Computed values

Formula  Space group  System  experimental value  Theory  Remark  Result
Ta2TiCoO8  No. 71  -  -  r²SCAN+U  -  volume per atom 11.2 Å3/atom
AlLiGe5  No. 5  -  -  r²SCAN+rVV10  -  volume per atom 22.0 Å3/atom
Hf3GeN  Cmcm  -  -  r2SCAN  -  computed bandgap energy 0.00 eV
AlGaCu2O4  No. 164  -  -  r2SCAN  -  static dielectric constant 9.4
AlY3B  No. 221  -  -  PBEsol  -  total magnetic moment per atom 0.00 Bohr magnetons per atom
ScTbSe2  No. 166  -  -  r2SCAN  -  formation energy per atom -1.92 eV/atom
ThHfO4  P21/c  start: r²SCAN, carriers: holes  -  G0W0@r²SCAN, with spin-orbit coupling where it matters, at 300 K  -  hole DOS effective mass (G0W0) 7.55 m₀
AlMo2Ti  No. 225  -  -  r2SCAN  the magnetic order is undecided  largest atomic magnetic moment 0.26 μB; μ_0M_s 0.18 T; magnitude of the spin polarization at the Fermi level 12 %; energy of the lowest non-ferromagnetic order relative to the ferromagnetic state 1.5 meV per magnetic atom
BeCu2O2  No. 142  -  -  r2SCAN  -  mass per unit volume 4.60 g/cm³; decomposition energy ΔEd (compound minus competing phases) 166 meV/atom
BePo  No. 186  -  -  r2SCAN  -  formation energy per atom -0.12 eV/atom
Ti2GaN  P63/mmc  spin-orbit: if heavy  -  r2SCAN  -  ω_log 28.2 meV; electron–phonon coupling constant times mean square phonon energy (r2SCAN, including any spin–orbit correction) 414 meV²
Al5Au3Y2  No. 72  -  -  r2SCAN  -  phonon-limited resistivity along the most conductive direction at 300 K 25.70 μΩ cm; ρ_max/ρ_min over crystal directions 1.16; Ziman resistivity ρe-ph at T = 77 K (r²SCAN) 4.52 μΩ cm; phonon-limited (1/ρ)(dρ/dT) at T = 300 K from r2SCAN 0.366 % per K; τ_Drude (300 K, r2SCAN) 12.1 fs; r2SCAN plasma frequency 3.86 eV
α-Pt2Si  -  -  -  r2SCAN  -  rms group velocity of electrons at the Fermi energy 11.64 10⁵ m/s; ħω_p,a 6.21 eV; ωp (E ∥ b) 6.21 eV; c-axis plasma frequency 9.22 eV
Ruddlesden-Popper TiSr2O4  No. 139  -  electronic permittivity 4.5 (powder, infrared reflectivity fit)  HSE06  -  electronic dielectric constant 4.21; frequency of the lowest-lying optic mode at the zone centre 115 cm⁻¹; highest phonon frequency at Γ with the non-analytical term correction 729 cm⁻¹; birefringence in the static limit 4.95; lowest IR-active phonon frequency 127 cm⁻¹
Hf2MoTe2  I4/mmm  (001) surface  -  r²SCAN+rVV10  -  surface energy 0.24 J m⁻²
Sb2TeSe2  No. 160  temperature: 600, bands: hse06, carriers: electrons, doping: 19  -  perturbation theory (r²SCAN)  -  clamped-ion permittivity ε∞ used for AMSET transport calculations 25.6
Th3P4-type Ti3N4  -  -  Ti3N4 (phase not stated): optical gap 0.93 eV  r2SCAN  -  computed bandgap energy 0.53 eV
Mo2TiC2  No. 63  -  -  r2SCAN  -  bulk modulus B 289 GPa
ZrIBr  No. 160  temperature: 900, bands: hse06, carriers: holes, doping: 19  -  AMSET without the carriers' screening of phonons (r²SCAN's bands fitted to HSE06's, with spin-orbit coupling)  -  p-type Seebeck coefficient S (10¹⁹ cm⁻³, 900 K, AMSET) 469 μV K⁻¹; (S²σ)_max for hole doping (AMSET, T = 900 K) 52.9 μW/(cm K²); AMSET best-axis power factor S²σ at optimal hole doping at 900 K 78.6 μW/(cm K²); thermoelectric power factor (PF) anisotropy ratio, best/worst axis, with hole doping optimized for the best axis (AMSET, T = 900 K) 42.2; dimensionless figure of merit at 900 K, optimized over hole concentration, for an assumed phonon thermal conductivity 2.48
Bi3La19Sr5S29  No. 1  gap: own, wavelength: 248, period: 100, width: 30, height: 150  -  Meep, on r²SCAN  -  wire-grid PER at 248 nm 42.5 dB; wire grid polarizer transmission (248 nm) 43 %
Lu3TaNb2O12  C2/c  -  -  MPB, on r²SCAN with the gap of HSE06  -  short-wavelength limit of anomalous group-velocity dispersion in a waveguide 551 nm
MnPd7  P-6m2  -  -  r2SCAN  -  formation energy per atom -0.17 eV/atom
CsAuBr3  Pm-3m  -  -  r²SCAN, for the best-conducting or the mean polarisation  -  lowest plasmon energy ħω_p (highest-conductivity or averaged polarization) 1.73 eV
L12 TiAl3  Pm-3m  -  TiAl3 (DO22, I4/mmm): formation enthalpy -146.4 kJ/mol (298 K)  PBEsol  -  formation energy per atom -0.37 eV/atom
Al3CdAs3Se  No. 160  -  -  an optimally tuned hybrid (PBE-based, with a spin-orbit correction)  -  computed smallest vertical gap minus fundamental gap at the optimally tuned hybrid level 0.00 eV
AlNiSi  No. 131  -  -  r2SCAN  -  total magnetic moment per atom 0.00 Bohr magnetons per atom
Tl2S3  No. 186  -  -  optB86b-vdW  -  formation energy per atom -0.07 eV/atom
VBaB2O6  No. 148  temperature: 300, grain: 50  -  Boltzmann equation in PET-OMat, on a structure that the potential relaxed and DFT didn't  -  average lattice thermal conductivity at 300 K for a grain size of 50 nm (BTE, machine-learning potential) 2.10 W/m-K
Be2CoTe3  Imm2  -  -  r²SCAN+rVV10  -  mass per unit volume 5.40 g/cm³; decomposition energy ΔEd (compound minus competing phases) 78 meV/atom; cohesive energy (E_coh) 3.66 eV/atom
ZnSi3ON4  Cc  temperature: 300, grain: 20  -  r2SCAN  -  LTC in the direction of easiest heat flow at 300 K from the phonon Boltzmann equation at the r2SCAN level 23.62 W/m-K; lattice contribution to the thermal conductivity at 300 K (directional average, single isotope per element, r2SCAN + BTE) 19.73 W/m-K; 4ph scattering rate Γ_4ph normalised by the total rate for heat-carrying modes at 300 K (BTE with r2SCAN force constants) 11.8 %; phonon mean free path at 50% cumulative lattice thermal conductivity at 300 K (BTE, r2SCAN) 105.8 nm; lattice thermal conductivity κa at 300 K from r2SCAN BTE calculations 18.19 W/m-K; κL along b at 300 K (r2SCAN, phonon BTE) 16.14 W/m-K
chalcopyrite GaInP2 (101) surface  -  -  -  r²SCAN+rVV10  -  surface energy 1.16 J m⁻²
Sn3TiGe4O16  No. 3  -  -  MPB, on r²SCAN with the gap of HSE06  -  short-wavelength limit of anomalous group-velocity dispersion in a waveguide 619 nm